{"formula": "GdSiO", "sg": "C2/m", "xc": "SevenNet-0 (machine-learned potential)", "bulk modulus B0 [GPa]": 75}
{"formula": "ZnHfN2", "sg": "P3m1", "xc": "RPA@r2SCAN", "formation energy from the elements [eV per atom]": -1.10}
{"formula": "RuPd3Ir2Si3", "sg": "Amm2", "xc": "PBEsol+SOC", "DOS within ~0.2 eV of EF [states/eV per atom]": 0.600}
{"formula": "Ti2MnRh2AuGa2", "sg": "P-4m2", "xc": "HSE06", "computed VBM–CBM gap [eV]": 0.00}
{"formula": "IrN2", "sg": "P21/c", "xc": "PBEsol", "mean atomic volume [Å³ per atom]": 9.1}
{"formula": "LiTaRuSi", "sg": "F-43m", "xc": "evGW0@r2SCAN", "computed lowest direct bandgap [eV]": 2.094}
{"formula": "NbTa5Mo6", "sg": "Immm", "xc": "PBEsol", "formation energy from the elements [eV per atom]": -0.18}
{"formula": "ZrV2C", "sg": "Cmcm", "case": "(010)-plane biaxial strain: +2.4%", "xc": "r²SCAN", "mean atomic volume [Å³ per atom]": 13.3}
{"formula": "Cs3MoO3Cl3", "sg": "R3", "xc": "HSE06", "formation energy from the elements [eV per atom]": -1.94}
{"formula": "ZrSnSe2S2", "sg": "P-4", "xc": "PBEsol", "conduction-band effective mass [m_e]": 0.66}
{"formula": "Y2SeO6", "sg": "I-42m", "case": "(110)-plane biaxial strain: -2%", "xc": "GLLB-SC", "conduction-band effective mass [m_e]": 0.91}
{"formula": "Hf5Ga3", "sg": "P63/mcm", "experiment": "volume 19.48 Å³/atom (diffraction)", "xc": "PET-OMAD-S (machine-learned potential)", "mean atomic volume [Å³ per atom]": 19.1}
{"formula": "EuPo", "sg": "Fm-3m", "xc": "PBEsol+SOC", "DOS within ~0.2 eV of EF [states/eV per atom]": 1.859, "maximum local spin moment [μB]": 6.588, "largest single-atom μ_orb (magnitude) [μB]": 0.197}
{"formula": "Cs2SiF6", "sg": "Fm-3m", "experiment": "volume 19.52 Å³/atom (diffraction)", "xc": "PBEsol", "mean atomic volume [Å³ per atom]": 19.2}
{"formula": "Cd2Hg2Te3S", "sg": "P1", "case": "-2% uniaxial strain along [001]", "xc": "r²SCAN", "computed VBM–CBM gap [eV]": 0.27}
{"formula": "Mg4ZnTe5", "sg": "R-3m", "xc": "vdW-DF", "mean atomic volume [Å³ per atom]": 27.8}
{"formula": "SrFe2O6", "sg": "P63/mcm", "xc": "r2SCAN+SOC", "remark": "not the ground state", "maximum local spin moment [μB]": 2.455, "largest single-atom μ_orb (magnitude) [μB]": 0.003}
{"formula": "UPSe", "sg": "P4/nmm", "case": "uniaxial [001] strain of +1.6%", "experiment": "unstrained UPSe (P4/nmm): volume 21.30 Å³/atom (diffraction)", "xc": "HSE06", "mean atomic volume [Å³ per atom]": 21.4}
{"formula": "Pb3GeTeSSe2", "sg": "C2/m", "case": "using the Pb3SnTeSSe2 cell parameters", "xc": "PBEsol", "remark": "doubtful: the gap is so narrow that the bands may be inverted", "directionally averaged hole effective mass (harmonic mean) [m_e]": 0.118}
{"formula": "LiAgAlInS4", "sg": "I-4", "xc": "DD-r2SCANH", "computed VBM–CBM gap [eV]": 3.66}
{"formula": "Pb3Nb2ZrO9", "sg": "P-3m1", "xc": "r2SCAN+rVV10", "mean atomic volume [Å³ per atom]": 13.6}
{"formula": "MnCo2Pb", "sg": "Fm-3m", "case": "using the MnCo2Sn cell parameters", "xc": "PBEsol", "computed VBM–CBM gap [eV]": 0.00}
{"formula": "ordered Hg0.5Zn0.5Se", "sg": "Ima2", "xc": "PET-OMat-S (machine-learned potential)", "mean atomic volume [Å³ per atom]": 27.1}
{"formula": "In2ScAlO6", "sg": "C2/m", "xc": "GW (G0W0@HSE06)", "computed lowest direct bandgap [eV]": 3.674}